DFT results

Compound  Space group  Case  Method  Remark  Result  observed
Ge$_3$Si$_3$N$_8$  C2  neutral silicon vacancy (V$_{Si}$) (site 1 of 2), 28-atom supercell, elemental reference states  PET-OMat-S (machine-learned potential)  -  formation energy 10.10 eV  -
Mg4GeSiO8  P3m1  neutral O vacancy (site 3 of 4), 28-atom cell  PBE0@PBE  -  calculated widest gap near the Fermi level 5.345 eV; calculated gap between filled and empty levels 5.345 eV  -
CsRbGeF6  F-43m  (110) surface, 6.4 Å film  LDA  -  electron affinity 2.42 eV  -
In$_2$ScAlO$_6$  Cm  -  PBE  -  calculated band gap 2.20 eV  -
Zr$_2$GeSiO$_8$  P$\bar{4}$m2  substitutional antimony impurity at the zirconium site (Sb$_{Zr}$), sublattice concentration 1/4  r2SCAN  doubtful: it includes the strain energy of another functional's geometry  substitution energy 7.76 eV  -
BiSbO$_2$Br$_2$  Imma  -  PBE+D3(BJ)  -  static dielectric constant 58.2  -
TiVO4  P-421m  (100) surface, 6.8 Å film  PBEsol  -  surface energy 0.80 J/m2  -
C15 HfCo$_2$  Fd$\bar{3}$m  neutral hafnium vacancy (V$_{Hf}$), 24-atom simulation cell  PBE  -  density of states within about 0.4 eV of the Fermi level 1.277 states/eV per atom; spin polarisation near the Fermi level -33.43 %; net spin moment of the cell 11.5 μB; largest spin moment on one atom 1.085 μB  -
sodium carbide  I4$_1$/acd  -  PBE  -  lattice constant a 6.763 Å; lattice constant c 12.59 Å; density 1.615 g/cm³; mean distance to the nearest neighbour 1.934 Å; shortest distance between two atoms 1.262 Å  a = 6.743, c = 12.674 Å (diffraction), density 1.6 g/cm³ (X-ray)
Ba2YScSe5  Cmc21  -  r2SCAN  -  formation energy -2.23 eV/atom  -
Sc5InN6  C2/m  -  PBEsol  -  volume 11.4 Å³/atom  -
ferroelectric LiNbO3  R3c  -  PBEsol  -  volume 10.5 Å³/atom  volume 10.62 Å³/atom (300 K, diffraction)